DFT results

Formula & Space group & System & Theory & Result & experiment \\
\hline
Hf$_3$Ta$_2$RuN$_6$ & P3m1 & - & DFT (r2SCAN) & density 13.40 g/cm³; mean distance to the nearest neighbour 2.160 Å; lattice constant a 3.071 Å; lattice constant c 16.43 Å; mean distance from the Ru site to its 6 nearest neighbours 2.308 Å & - \\
ilmenite-type MgGeO$_3$ & R$\bar{3}$ & -1.5% uniaxial strain along [1-100] & hybrid DFT (HSE06) & volume 10 Å³/atom & unstrained MgGeO3 (R-3): volume = 9.67 Å³/atom (diffraction) \\